Calculated properties

orthorhombic Ti₃CuS (Cmcm) by r2SCAN (remark: the magnetic order is undecided) => maximum magnetic moment on an individual atom 0.31 Bohr magnetons, μ_0M 0.00 T, Fermi-level spin polarization magnitude 0.00 %, energy of the lowest non-ferromagnetic order relative to the ferromagnetic state 0.0 meV per magnetic atom
3R-niobium disulfide by r2SCAN+D4 => maximum magnetic moment on an individual atom 0.44 Bohr magnetons, μ_0M 0.00 T, energy of the lowest non-ferromagnetic order relative to the ferromagnetic state -8 meV per magnetic atom
monoclinic Ca₂MnIrO₆ (P2₁/c) by r2SCAN => maximum magnetic moment on an individual atom 2.64 Bohr magnetons, μ_0M 0.21 T, Fermi-level spin polarization magnitude 100 %, energy of the lowest non-ferromagnetic order relative to the ferromagnetic state 23 meV per magnetic atom
orthorhombic BaCe₂EuO₆ (Pmn2₁) by HSE06 (remark: the magnetic order is undecided) => maximum magnetic moment on an individual atom 6.77 Bohr magnetons, μ_0M 0.50 T, energy of the lowest non-ferromagnetic order relative to the ferromagnetic state 0.0 meV per magnetic atom
rhombohedral La₂N (R-3m) by r2SCAN+D4 => maximum magnetic moment on an individual atom 0.13 Bohr magnetons, μ_0M 0.13 T, Fermi-level spin polarization magnitude 9 %
tetragonal NdCr₂Ge₂N (P4/mmm) by r2SCAN (remark: 4f moments left out) => maximum magnetic moment on an individual atom 2.37 Bohr magnetons, μ_0M 0.00 T, Fermi-level spin polarization magnitude 0.00 %, energy of the lowest non-ferromagnetic order relative to the ferromagnetic state -145 meV per magnetic atom
tetragonal CdMn₃₁N₃₂ (I4/mmm) by r2SCAN => maximum magnetic moment on an individual atom 3.54 Bohr magnetons, μ_0M 0.09 T, Fermi-level spin polarization magnitude 3 %, energy of the lowest non-ferromagnetic order relative to the ferromagnetic state -116 meV per magnetic atom
Sr2IrO4 (Pbam) by r2SCAN => maximum magnetic moment on an individual atom 0.45 Bohr magnetons, μ_0M 0.00 T, Fermi-level spin polarization magnitude 0.00 %, energy of the lowest non-ferromagnetic order relative to the ferromagnetic state -2 meV per magnetic atom [measured: Sr2IrO4 (I41/acd): saturation moment per atom 0.0071 μB (polycrystal, 5 K, weak ferromagnet, moment at 70 kOe, vibrating sample magnetometer); Sr2IrO4 (tetragonal layered perovskite, I41/acd): ordered moment 0.208 μB (single crystal, for Ir, 4 K, single-crystal neutron diffraction)]
trigonal CaIr₂O₆ (P-31m) by HSE06 (remark: the magnetic order is undecided) => maximum magnetic moment on an individual atom 0.81 Bohr magnetons, μ_0M 0.00 T, energy of the lowest non-ferromagnetic order relative to the ferromagnetic state -11 meV per magnetic atom
orthorhombic nickel(II) arsenate by r2SCAN (remark: the magnetic order is undecided) => maximum magnetic moment on an individual atom 1.66 Bohr magnetons, μ_0M 0.17 T, energy of the lowest non-ferromagnetic order relative to the ferromagnetic state -7 meV per magnetic atom
Cs2MnAs2 (Ibam) by r2SCAN (remark: the magnetic order is undecided) => maximum magnetic moment on an individual atom 3.46 Bohr magnetons, μ_0M 0.19 T, Fermi-level spin polarization magnitude 100 %, energy of the lowest non-ferromagnetic order relative to the ferromagnetic state 1 meV per magnetic atom
hexagonal TiMnSn₄ (P6₂22) by r2SCAN => maximum magnetic moment on an individual atom 3.66 Bohr magnetons, μ_0M 0.27 T, Fermi-level spin polarization magnitude 12 %, energy of the lowest non-ferromagnetic order relative to the ferromagnetic state 46 meV per magnetic atom
orthorhombic Y₅In₂O (Pnma) by r2SCAN+rVV10 (remark: the magnetic order is undecided) => maximum magnetic moment on an individual atom 0.09 Bohr magnetons, μ_0M 0.06 T, Fermi-level spin polarization magnitude 2 %
Ti3VO (Pm-3m) by r2SCAN (remark: the magnetic order is undecided) => maximum magnetic moment on an individual atom 1.00 Bohr magnetons, μ_0M 0.00 T, Fermi-level spin polarization magnitude 0.00 %, energy of the lowest non-ferromagnetic order relative to the ferromagnetic state 0.0 meV per magnetic atom
orthorhombic Mn₅Co₆Ge (Immm) by r2SCAN => maximum magnetic moment on an individual atom 3.09 Bohr magnetons, μ_0M 1.78 T, Fermi-level spin polarization magnitude 99 %, energy of the lowest non-ferromagnetic order relative to the ferromagnetic state 51 meV per magnetic atom
Y7Cu16NbO32 (C2) by r2SCAN+U (remark: the magnetic order is undecided) => maximum magnetic moment on an individual atom 0.63 Bohr magnetons, μ_0M 0.19 T, energy of the lowest non-ferromagnetic order relative to the ferromagnetic state 1 meV per magnetic atom
Sr16Ge15RuO48 (Fm-3m) by r2SCANh (remark: the magnetic order is undecided) => maximum magnetic moment on an individual atom 1.13 Bohr magnetons, μ_0M 0.03 T
Gd2Ru2O7 (Fd-3m) by r2SCAN+U (remark: the magnetic order is undecided) => maximum magnetic moment on an individual atom 6.83 Bohr magnetons, μ_0M 0.00 T
cubic FeRh₇ (Fm-3m) by r2SCAN => maximum magnetic moment on an individual atom 3.47 Bohr magnetons, μ_0M 0.00 T, Fermi-level spin polarization magnitude 0.00 %, energy of the lowest non-ferromagnetic order relative to the ferromagnetic state -81 meV per magnetic atom
trigonal Ca₇ScTa₃₂O₈₈ (P312) by r2SCAN (remark: the magnetic order is undecided) => maximum magnetic moment on an individual atom 0.02 Bohr magnetons, μ_0M 0.01 T, Fermi-level spin polarization magnitude 33 %
tetragonal CdMnAl₄Se₈ (P-4) by r2SCAN => maximum magnetic moment on an individual atom 4.34 Bohr magnetons, μ_0M 0.00 T, energy of the lowest non-ferromagnetic order relative to the ferromagnetic state -3 meV per magnetic atom
Co2ZnSi (Fm-3m) by r2SCAN => maximum magnetic moment on an individual atom 0.63 Bohr magnetons, μ_0M 0.00 T, Fermi-level spin polarization magnitude 0.00 %, energy of the lowest non-ferromagnetic order relative to the ferromagnetic state -30 meV per magnetic atom
VCo2Ni (R-3m) by r2SCAN => maximum magnetic moment on an individual atom 1.13 Bohr magnetons, μ_0M 0.30 T, Fermi-level spin polarization magnitude 37 %
tetragonal Y(CO₃)₂ (I-42d) by r2SCAN => maximum magnetic moment on an individual atom 0.13 Bohr magnetons, μ_0M 0.11 T, Fermi-level spin polarization magnitude 100 %, energy of the lowest non-ferromagnetic order relative to the ferromagnetic state 42 meV per magnetic atom
tetragonal Ru₂WSi (I4/mmm) by r2SCAN => maximum magnetic moment on an individual atom 0.56 Bohr magnetons, μ_0M 0.32 T, Fermi-level spin polarization magnitude 36 %, energy of the lowest non-ferromagnetic order relative to the ferromagnetic state 13 meV per magnetic atom
Y16RhHf15O56 (R-3m) by r2SCAN (remark: the magnetic order is undecided) => maximum magnetic moment on an individual atom 0.59 Bohr magnetons, μ_0M 0.01 T
huntite-type PrFe₃(BO₃)₄ by r2SCAN+U (remark: 4f moments left out) => maximum magnetic moment on an individual atom 4.03 Bohr magnetons, μ_0M 0.00 T, energy of the lowest non-ferromagnetic order relative to the ferromagnetic state -19 meV per magnetic atom
cubic Fe₁₇Ni₁₂ (I-43m) by r2SCAN => maximum magnetic moment on an individual atom 3.15 Bohr magnetons, μ_0M 2.02 T, Fermi-level spin polarization magnitude 63 %, energy of the lowest non-ferromagnetic order relative to the ferromagnetic state 32 meV per magnetic atom
Sr2Pr2NiCrO8 (Amm2) by r2SCAN+rVV10 (remark: 4f moments left out; the magnetic order is undecided) => maximum magnetic moment on an individual atom 1.66 Bohr magnetons, μ_0M 0.26 T
tetragonal Fe₆AlGe (P4/mmm) by r2SCAN => maximum magnetic moment on an individual atom 2.59 Bohr magnetons, μ_0M 1.46 T
monoclinic Ti₁₅MnSi₁₆ (Cm) by LDA (remark: the magnetic order is undecided) => maximum magnetic moment on an individual atom 1.72 Bohr magnetons, μ_0M 0.00 T, Fermi-level spin polarization magnitude 0.00 %, energy of the lowest non-ferromagnetic order relative to the ferromagnetic state -3 meV per magnetic atom
tetragonal Ba₂MoO₄ (I4/mmm) by r2SCAN => maximum magnetic moment on an individual atom 0.91 Bohr magnetons, μ_0M 0.00 T, Fermi-level spin polarization magnitude 0.00 %, energy of the lowest non-ferromagnetic order relative to the ferromagnetic state -59 meV per magnetic atom